We ran HSE06 on MnP-type NiSi (Pnma) (+1.5% uniaxial strain along [010]) and found that its average volume per atom is 11.8 Å^3/atom. In experiments on unstrained NiSi (Pnma), the volume is 12.09 Å³/atom (diffraction).
When trigonal B₄N₂PAs (P3m1) is calculated with GFN1-xTB (tight binding), the B_0 is 212 GPa.
When tetragonal KAgGa₂S₄ (I4̄2m) is calculated with HSE06, the theoretical bandgap is 2.08 eV.
We ran r2SCAN on orthorhombic Re₂S₂TeSe (Imm2) and found that its average DOS within approximately ±0.4 eV of the Fermi level is 0.147 states/eV per atom, its highest Γ-point phonon frequency of the simulation cell is 462.1 cm^-1 and its mixing energy relative to ReSTe and ReSSe in the F4̄3m structure is 12.88 meV/atom.
We ran HSE06 on Sc2IrCu (Fm-3m) (+2.4% biaxial strain in the (110) plane, other dimensions held) and found that its softest optical mode frequency at q = 0 (negative if unstable) is 86.40 cm^-1.
When MgZnS2 (I-42d) (at 2 GPa) is calculated with MACE-MPA-0 (machine-learned potential), the average volume per atom is 21.0 Å^3/atom.
We ran rVV10 on SnZnTe2 (P3m1) (remark: without LO-TO splitting) and found that its highest Γ-point phonon frequency is 193 cm^-1.
We ran HSE06 on Ta4NiAl (I422) (remark: without LO-TO splitting) and found that its highest Γ-point phonon frequency is 422 cm^-1.
We ran PBEsol on In2AlPAs2 (Cm) (remark: doubtful) and found that its static k value is 14.5.
We ran r2SCAN on trigonal Ti₆N (P3̄1m) and found that its basal-plane resistivity due to electron-phonon scattering at 300 K is 121.5 micro-ohm cm, its phonon-limited resistivity along the c axis at 300 K is 71.32 micro-ohm cm, its λ is 0.498 and its electron mean free path at 300 K is 2.820 nm.
We ran r2SCAN on tetragonal MgCdPt₂In₂ (P4̄m2) (+1% biaxial strain in the (001) plane) and found that its softest optical mode frequency at q = 0 (negative if unstable) is 72.99 cm^-1.
We ran BEEF-vdW on tetragonal ZrMoGe₂Sb₂ (P4mm) and found that its theoretical bandgap is 0.00 eV.
When hexagonal Ti₂AlN (P6₃/mmc) (+3.38% shear strain between [0001] and [11-20]) is calculated with r2SCAN+rVV10, the average DOS within approximately ±0.2 eV of the Fermi level is 0.442 states/eV per atom, the strain energy per atom is 6.606 meV/atom and the shear stress τ is 4.800 GPa.
When AlTe (Fm-3m) (+1.5% uniaxial strain along [001]) is calculated with vdW-DF-C09 (remark: without LO-TO splitting), the highest Γ-point phonon frequency is 149 cm^-1.
We ran PBEsol on tetragonal MgBePb₂As₄ (I4̄) and found that its elastic tensor component C44 is 31.08 GPa, its Hill-averaged Poisson ratio is 0.307, its longitudinal wave speed c_L in a polycrystal is 3.714 km/s, its transverse elastic wave velocity in the polycrystal is 1.959 km/s and its Θ_D (elastic) is 220.7 K.
We ran HSE06 on triclinic MnCr₂Se₄ (P1̄) (remark: doubtful) and found that its theoretical bandgap is 1.47 eV.
When ZnBeSe2 (I-42d) is calculated with r2SCAN, the average volume per atom is 19.8 Å^3/atom.
When tetragonal InGaAl₂P₄ (P4̄m2) is calculated with PBEsol on HSE06 bands + spin-orbit coupling, the μ_n (directional avg., T = 300 K) is 301.4 cm² V⁻¹ s⁻¹, the μ_e in the basal plane at 300 K is 242.7 cm² V⁻¹ s⁻¹, the μ_n (∥ c, T = 300 K) is 418.8 cm² V⁻¹ s⁻¹, the hole mobility μ_h at 300 K (averaged over directions) is 177.0 cm² V⁻¹ s⁻¹, the basal-plane hole mobility at 300 K is 184.7 cm² V⁻¹ s⁻¹ and the hole drift mobility μ_p (∥ c, T = 300 K) is 161.6 cm² V⁻¹ s⁻¹.
We ran PBEsol on B2PAs (P-4m2) (at 4 GPa) and found that its theoretical bandgap is 0.88 eV.
We ran PBEsol on triclinic MgZn₃Ge₄As₈ (P1) and found that its Θ_D (elastic) is 305.6 K.
When trigonal BaMgAu₂Si₂ (P3̄m1) is calculated with MACE-MPA-0 (machine-learned potential), the elastic tensor component C44 is 30.94 GPa, the Hill-averaged Poisson ratio is 0.291, the longitudinal wave speed c_L in a polycrystal is 3.778 km/s, the transverse elastic wave velocity in the polycrystal is 2.051 km/s and the Θ_D (elastic) is 243.6 K.
We ran PBEsol+D3(BJ) on monoclinic GaAl₃As₂BiSb (Cm) and found that its ΔH_f is -0.08 eV/atom.
We ran HSE06 on rhombohedral Ga₃AlPAs₃ (R3m) (-2.4% biaxial strain in the (11-20) plane) (remark: without LO-TO splitting) and found that its highest Γ-point phonon frequency is 405 cm^-1.
We ran HSE06 on In5N4Sb (I-4) and found that its theoretical lowest direct bandgap is 0.174 eV.